DFT results

Pd3In (Pm-3m); SevenNet-l3i5 (machine-learned potential); volume 16.6 Å³ per atom
ScAg3As2O8 (C2/m), +2.4% biaxial strain in the (100) plane; r²SCAN; energy relative to the unstrained cell 5.292 meV/atom; mean in-plane stress, positive in tension 2.824 GPa
cubic Mn₆FeInO₂ (Fm-3m), under biaxial strain of -3.6% in the (001) plane; r²SCAN; density of states within about 0.2 eV of the Fermi level 0.467 states/eV per atom; spin polarisation near the Fermi level -42.07 %; largest spin moment on one atom 3.716 μB; energy relative to the unstrained cell 14.87 meV/atom; mean in-plane stress, positive in tension -5.348 GPa
tetragonal TiTaGe (P4/nmm); PET-OMat-S (machine-learned potential); lowest optical phonon at the zone centre (negative if imaginary) 101.2 cm⁻¹
monoclinic Fe₃Mn₂Ni (C2/m), under 9 GPa; PBEsol+SOC; net magnetic moment 0.08 μB per atom
orthorhombic TaIr (Pmma); HSE06; density of states within about 0.4 eV of the Fermi level 0.596 states/eV per atom
hexagonal LiAgC₂ (P-6m2), under biaxial strain of +1.5% in the (0001) plane; HSE06; strain normal to the (0001) plane -0.018 %
Al8N2AsP3Sb2 (C2); SevenNet-0 (machine-learned potential); volume 19.6 Å³ per atom
orthorhombic Zn₄SSe₃ (Pmm2); r²SCAN; volume 21.9 Å³ per atom
rhombohedral AuVS₂ (R-3m), under 10 GPa; PBEsol; volume 14.9 Å³ per atom [experiment: AuVS2 (P63/mmc) at ambient pressure: volume = 16.49 Å³/atom (diffraction)]
orthorhombic Mg₅BeNiSe₈ (Immm); PET-MAD-S 1.6 (machine-learned potential); volume 20.4 Å³ per atom
cubic BaSrTiRuO₆ (F-43m), under uniaxial strain of +1.5% in the [111] direction; PBEsol+DMFT; largest lasting moment of a d shell in the paramagnet 1.571 μB; largest instantaneous moment of a d shell 2.001 μB
rhombohedral Ge₇SiC₈ (R3m), under 1 GPa; r²SCAN+rVV10; lattice constant a 2.971 Å; lattice constant c 76.54 Å; density 5.387 g/cm³; mean distance to the nearest neighbour 1.909 Å; shortest distance from Ge to its first shell of neighbours 1.878 Å; longest distance from Ge to its first shell of neighbours 2.971 Å
tetragonal CaNi₂AlGa (I-4m2); r²SCAN; density of states within about 0.2 eV of the Fermi level 0.561 states/eV per atom
orthorhombic Zr₂VRh₃ (Immm); PET-OMat-S (machine-learned potential) (remark: without LO-TO splitting); highest zone-center phonon frequency 242 cm⁻¹
monoclinic Mg₄WTe₃O₁₆ (C2), under biaxial strain of -1% in the (001) plane; PBEsol (remark: doubtful); hole mass (harmonic mean over directions) 7.468 m_e